Calculated properties

Compound & Symmetry & Method & Remark & Volume per atom [Å3/atom] & lab value \\
\hline
EuCdGeSe4 & Ama2 & DFT-r2SCAN & - & 27.4 & - \\
gray As & R-3m & vdW-DF2 & it relaxed far from the starting structure & 28.7 & volume 21.52 Å³/atom (299 K, diffraction) \\